DFT results

r2SCAN gives monoclinic PtPdTi10 (C2/m) a lattice parameter along the a axis of 8.793 Å, a cell parameter along the b axis of 6.495 Å, a c-axis lattice parameter of 7.243 Å, a mass density of 6.571 g cm⁻³, an average distance from each atom to its closest neighbor of 2.723 Å and a conventional unit cell angle β of 107.6 degrees.

Experiment gives CeN (Fm-3m) a = 5.01 Å (NaCl type) and a density of 7.89 g/cm³ (cubic, 298 K). r2SCAN predicts that NaCl-type cerium mononitride has a lattice parameter along the a axis of 5.036 Å, a mass density of 8.016 g cm⁻³, an average distance from each atom to its closest neighbor of 2.518 Å, a minimum first-shell coordination distance d_min of N of 2.518 Å and a longest center-to-vertex distance in the N coordination polyhedron of 2.518 Å.

r2SCAN gives cubic tin ditelluride (Pa-3) a lattice parameter along the a axis of 7.601 Å, a mass density of 5.656 g cm⁻³, an average distance from each atom to its closest neighbor of 2.919 Å, a minimum first-shell coordination distance d_min of Sn of 3.206 Å and a longest center-to-vertex distance in the Sn coordination polyhedron of 3.206 Å.

PBEsol predicts that CoPt2Ni8 (C2/m) (-1% biaxial strain in the (010) plane) has a lattice parameter along the a axis of 12.68 Å, a cell parameter along the b axis of 3.625 Å, a c-axis lattice parameter of 5.607 Å, a mass density of 12.32 g cm⁻³, an average distance from each atom to its closest neighbor of 2.420 Å and a minimum first-shell coordination distance d_min of Co of 2.414 Å.

PBEsol gives tetragonal Zn2CoMn (I4/mmm) (under an applied pressure of 9 GPa) a lattice parameter along the a axis of 3.588 Å, a c-axis lattice parameter of 7.202 Å, a mass density of 8.764 g cm⁻³, an average distance from each atom to its closest neighbor of 2.537 Å, a minimum first-shell coordination distance d_min of Mn of 2.537 Å and a longest center-to-vertex distance in the Mn coordination polyhedron of 2.542 Å.

PBEsol gives rhombohedral Fe6Co (R-3m) a lattice parameter along the a axis of 2.405 Å, a c-axis lattice parameter of 41.27 Å, a mass density of 9.495 g cm⁻³ and an average distance from each atom to its closest neighbor of 2.396 Å.

PBEsol predicts that cubic NiPd7 (Fm-3m) (spin-unpolarized) has a lattice parameter along the a axis of 7.666 Å, a mass density of 11.85 g cm⁻³ and an average distance from each atom to its closest neighbor of 2.710 Å.

r2SCAN predicts that orthorhombic Zn3AuSr4 (Pmm2) ((001) in-plane biaxial strain of -2%) has a lattice parameter along the a axis of 4.482 Å, a cell parameter along the b axis of 4.488 Å, a c-axis lattice parameter of 12.10 Å, a mass density of 5.074 g cm⁻³, an average distance from each atom to its closest neighbor of 2.977 Å and a minimum first-shell coordination distance d_min of Au of 2.683 Å.

r2SCAN gives monoclinic CuInO (P2_1/m) (under an applied pressure of 3 GPa) a lattice parameter along the a axis of 6.091 Å, a cell parameter along the b axis of 5.564 Å, a c-axis lattice parameter of 6.220 Å, a mass density of 6.681 g cm⁻³, an average distance from each atom to its closest neighbor of 1.991 Å and a minimum first-shell coordination distance d_min of Cu of 1.830 Å.

PBEsol predicts that FeNi2B (Pnma) (+1% biaxial strain in the (001) plane) has a lattice parameter along the a axis of 5.282 Å, a cell parameter along the b axis of 6.638 Å, a c-axis lattice parameter of 4.283 Å, a mass density of 8.141 g cm⁻³, an average distance from each atom to its closest neighbor of 2.029 Å and a minimum first-shell coordination distance d_min of Ni of 2.017 Å.

Experiment gives GaIr2Mn (Fm-3m) a = 6.052 Å. PBEsol predicts that Heusler GaIr2Mn has a lattice parameter along the a axis of 6.011 Å, a mass density of 15.57 g cm⁻³ and an average distance from each atom to its closest neighbor of 2.603 Å.

When Na2SO4 (Cmcm) is measured, a = 5.627, b = 8.966, c = 6.974 Å (diffraction, on the paper's own axes) and the density is 2.696 g/cm³ (III (orthorhombic)). PBEsol predicts that sodium sulphate-III has a lattice parameter along the a axis of 5.619 Å, a cell parameter along the b axis of 8.941 Å, a c-axis lattice parameter of 6.951 Å, a mass density of 2.701 g cm⁻³ and an average distance from each atom to its closest neighbor of 1.727 Å.